Compound & Symmetry & System & experiment & Functional & Remark & Result \\
\hline
orthorhombic perovskite strontium hafnate & No. 62 & - & formation enthalpy = -426.26 kcal/mol (298 K) & MS2 & - & E_form -3.42 eV/atom \\
Cs2KMnF6 & Fm-3m & - & - & optB86b-vdW & - & E_form -2.88 eV/atom \\
CaBi2 & Cmcm & - & - & r²SCAN, corrected for spin-orbit coupling & - & E_form -0.61 eV/atom \\
zinc-blende ZnSe & - & - & C44 = 44 GPa (cubic, 293 K) & revTPSS & - & elastic tensor component C33 82.8 GPa; elastic tensor component C44 37.1 GPa; elastic tensor component C66 37.1 GPa \\
RbAg₂SbS₄ & No. 154 & - & volume = 26.49 Å³/atom (diffraction) & optB88-vdW & - & V/N 26.9 Å^3/atom \\
1T-TiSe2 & P-3m1 & - & - & optB86b-vdW & the same as without the splitting, since it is a metal in optB86b-vdW & highest zone-center phonon frequency with LO-TO splitting 297 1/cm \\
Sr₂Bi₂O₅ & No. 62 & - & - & PBE0 & - & theoretical band-gap energy 3.94 eV \\
BeTe & F-43m & - & smallest direct gap = 4.1 eV (zinc blende, 300 K, optical reflection) & DFT-HSE06 & - & theoretical Eg (direct) 4.47 eV \\
cubic barium fluoride & - & - & shear modulus = 25 GPa, Young's modulus = 66.8 GPa (298 K, Hill average of single-crystal elastic constants), Poisson's ratio = 0.303 (fluorite, single crystal, 295 K, Hill average of single-crystal constants, ultrasonic pulse), C11 = 91.22 GPa (cubic, single crystal, 293 K), C12 = 41.1 GPa (at 300 K, by ultrasonic pulse echo, on a single crystal) & rev-vdW-DF2 & - & G_iso 24.6 GPa; aggregate Young's modulus 64.6 GPa; orientation-averaged Poisson's ratio 0.316; elastic tensor component C11 91.1 GPa; elastic tensor component C12 42.1 GPa; elastic tensor component C13 42.1 GPa \\
Na3Sn2ClF6 & R-3c & on the r2SCAN structure & band gap = 3.88 eV (UV-vis-NIR diffuse reflectance) & B3LYP & - & theoretical band-gap energy 4.69 eV \\
cubic Laves phase LaRh₂ & - & - & a = 7.646 Å (C15, X-ray diffraction) & BLYP & - & length of lattice vector a 7.852 angstrom \\
Cu3Au-type ScPt₃ & - & - & volume = 15.45 Å³/atom (diffraction) & PET-MAD (a learned potential that was trained on r²SCAN), at its own relaxed structure and not DFT's & - & V/N 15.8 Å^3/atom \\
rhodium(III) oxide & No. 167 & - & Rh2O3 (phase not stated): formation enthalpy = -91.5 kcal/mol (298 K) & DFT-HSE06 & - & E_form -0.87 eV/atom \\
BaGd2ZnO5 & Pnma & - & - & PBE+D3 & of the electrons alone, at long wavelengths & refractive index (RI) 2.20; birefringence 0.0334 \\
OsO4 & C2/c & - & OsO4 (C2): volume = 16.43 Å³/atom (diffraction) & revTPSS & - & V/N 25.8 Å^3/atom \\
zirconium silicate & No. 141 & - & static permittivity = 12 (zircon, ceramic, approximate value) & PBE+D3 & - & total (electronic + ionic) dielectric constant 13.1 \\
NaBaP₃O₉ & No. 19 & r2SCAN-optimized structure & - & G₀W₀@PBE & - & theoretical band-gap energy 8.95 eV \\
hexagonal ReB2 & P63/mmc & - & a = 2.899, c = 7.475 Å (powder, 300 K, X-ray diffraction) & optB86b-vdW & - & length of lattice vector a 2.905 angstrom; lattice constant c 7.495 angstrom \\
zincochromite (zinc chromite) & - & geometry optimized at the r²SCAN+U level & - & DFT-HSE06 & - & theoretical band-gap energy 4.59 eV \\
Ba3Bi2TeO9 & P-3c1 & - & a = 6.183, c = 14.864 Å (diffraction) & vdW-DF2 & - & length of lattice vector a 6.374 angstrom; lattice constant c 15.240 angstrom \\
marcasite-type osmium diantimonide & - & - & volume = 21.24 Å³/atom (298 K, diffraction) & revPBE+D3 & - & V/N 21.0 Å^3/atom \\
hexagonal close-packed technetium & - & - & bulk modulus = 288 GPa (X-ray diffraction in a diamond anvil cell to 67 GPa) & PBEsol, Reuss's bound at 300 K, on the crystal relaxed again in that & - & K0 317 GPa \\
TlHgCl3 & Pnma & - & - & r²SCANh & - & V/N 28.6 Å^3/atom \\
delta-molybdenum mononitride & No. 186 & - & shear modulus = 190 GPa (ultrasonic sound velocities) & rVV10 & - & G_iso 193 GPa; aggregate Young's modulus 478 GPa; orientation-averaged Poisson's ratio 0.241; elastic tensor component C11 483 GPa; elastic tensor component C12 162 GPa; elastic tensor component C13 214 GPa \\